DFT results

Mg$_{2}$ScGa$_{3}$O$_{8}$ (Cm, No. 8) | MACE-MPA-0+D3(BJ) (machine-learned potential) | cell volume per atom 11.1 Å^3/atom
Zn$_{2}$SSe (P3m1, No. 156), under biaxial strain of -1.6% in the (0001) plane | GGA-PBEsol | hole conductivity effective mass (directional harmonic mean) 0.333 m_e | strain-induced change in total energy 5.179 meV atom⁻¹ | average in-plane stress (σ$_{xx}$ + σ$_{yy}$)/2 (tensile > 0) -2.379 GPa
SiO2 (I4/mmm), -3% uniaxial strain along [100] | r²SCAN | strain-induced change in total energy 0.571 meV atom⁻¹ | axial stress under uniaxial loading (tensile positive) -0.460 GPa
AgAs$_{2}$ (I4/mcm, No. 140) | GGA-PBE | lowest optical phonon frequency at Γ (imaginary shown as negative) -73.00 1/cm
NiIBr, sheet, +2% biaxial strain in its plane | HSEsol | calculated VBM–CBM gap 2.39 eV
zinc tin trioxide (R32, No. 155), under biaxial strain of +1.2% in the (0001) plane | PET-OMAD-S (machine-learned potential) | strain-induced change in total energy 3.223 meV atom⁻¹ | average in-plane stress (σ$_{xx}$ + σ$_{yy}$)/2 (tensile > 0) 3.743 GPa
MoTaTe$_{4}$ (P$\bar{6}$m2, No. 187) | GGA-PBE (remark: doubtful: it includes the strain energy of another functional's geometry) | formation enthalpy -0.31 eV per atom
SnSi$_{7}$ (Pm, No. 6), under biaxial strain of -1.5% in the (001) plane | GFN1-xTB (tight binding) | calculated VBM–CBM gap 0.20 eV
3C-metallic silver, 6 GPa | PET-OMat-S (machine-learned potential) | cell volume per atom 16.8 Å^3/atom [measured: Ag (Fm-3m) at ambient pressure: volume = 16.87 Å³/atom (diffraction)]
RuCu$_{2}$Co$_{2}$ (I4/mmm, No. 139) | GGA-PBEsol | formation enthalpy 0.23 eV per atom
Ba$_{3}$Ti$_{2}$PbO$_{9}$ (Amm2, No. 38), 8 GPa | GGA-PBEsol | calculated VBM–CBM gap 1.59 eV
TlSe-type InGaSe2 (I4/mcm), -4.5% biaxial strain in the (100) plane, other dimensions held | rVV10 | strain-induced change in total energy 30.77 meV atom⁻¹ | average in-plane stress (σ$_{xx}$ + σ$_{yy}$)/2 (tensile > 0) -4.537 GPa
disodium metasilicate (Cmc2$_{1}$, No. 36) | GGA-PBEsol | crystal density 2.616 g/cc | mean nearest-neighbor separation 1.851 Å | lattice parameter along the a axis 10.55 Å | lattice parameter b 6.097 Å | unit-cell parameter c 4.819 Å | average Na-site bond length (4 nearest neighbors) 2.340 Å [measured: density = 2.61 g/cm³ (298 K), a = 10.43, b = 6.02, c = 4.81 Å (diffraction, on the paper's own axes)]
titanium(IV) oxide(B) (C2/m, No. 12), +1.5% axial strain in the [010] direction | GGA-PBEsol (remark: doubtful) | hole conductivity effective mass (directional harmonic mean) 3.823 m_e [measured: unstrained TiO2 (anatase, I41/amd): hole mass = 0.8 m_e (298 K)]
Re2Se3Te (P3m1) | PW91 | net spin moment 0.00 Bohr magnetons per atom
TaNb$_{3}$Se$_{8}$ (P2/m, No. 10) | r²SCAN | cell volume per atom 22.5 Å^3/atom
rhombohedral cesium trichlorogermanate (R3m, No. 160), under biaxial strain of +0.75% in the (0001) plane | HSE06@PBE | calculated E$_{g}$ (direct) 2.842 eV
FeCoMnNi (Pmmm) | LDA | average DOS within approximately ±0.2 eV of the Fermi level 1.518 states/eV per atom | avg. Fermi velocity v$_{F}$ 2.358 10⁵ m/s | spin polarisation of the electronic states near the Fermi level 37.47 % | maximum site-projected spin moment 1.583 μB
AuCu$_{2}$ (P$\bar{3}$m1, No. 164), -3% uniaxial deformation along [0001], cell otherwise fixed | PET-OMAD-S (machine-learned potential) (remark: without LO-TO splitting) | highest Γ-point phonon frequency 262 1/cm
C$_{2}$Ge$_{5}$Si$_{5}$ (Pm, No. 6) | r²SCAN+rVV10 (remark: doubtful: it includes the strain energy of another functional's geometry) | formation enthalpy 0.37 eV per atom
La2ZnO4 (Cmce) | GGA-PBE | electron effective mass 1.37 m_e
aurous chloride, two-dimensional structure, -1% equibiaxial in-plane strain | HSE | EA 3.15 eV
Al$_{3}$NPAs (P3m1, No. 156), under biaxial strain of +1% in the (0001) plane | LDA | cell volume per atom 17.4 Å^3/atom
AlB3N2As2 (R3m) | PET-OMat-S (machine-learned potential) | formation enthalpy -0.22 eV per atom
Ru$_{7}$Ir$_{3}$ (P$\bar{6}$m2, No. 187) | GGA-PBEsol | formation enthalpy 0.00 eV per atom
GeS (R3m) | LDA | bulk elastic modulus 58 GPa [measured: GeS (alpha-SnS type, Pnma): bulk modulus = 40.7 GPa]
HfZr$_{7}$N$_{8}$ (C2/m, No. 12), under biaxial strain of -2.25% in the (001) plane | r²SCAN | cell volume per atom 11.7 Å^3/atom
Y$_{3}$InAlN$_{5}$ (Cm, No. 8) | GGA-PBE | hole conductivity effective mass (directional harmonic mean) 1.014 m_e
zinc tin nitride (F$\bar{4}$3m, No. 216) | GGA-PBEsol (remark: doubtful: it includes the strain energy of another functional's geometry) | formation enthalpy 0.12 eV per atom
Ga$_{4}$Se$_{3}$S, two-dimensional structure | r²SCAN (remark: doubtful) | ionisation energy 6.17 eV
IrRhPt$_{6}$ (P$\bar{6}$m2, No. 187) | r²SCAN+D3(BJ)+SOC | average DOS within approximately ±0.2 eV of the Fermi level 1.544 states/eV per atom
Sn$_{4}$Ge$_{3}$Si$_{5}$ (Cm, No. 8), under biaxial strain of +2% in the (100) plane | GFN1-xTB (tight binding) | cell volume per atom 27.3 Å^3/atom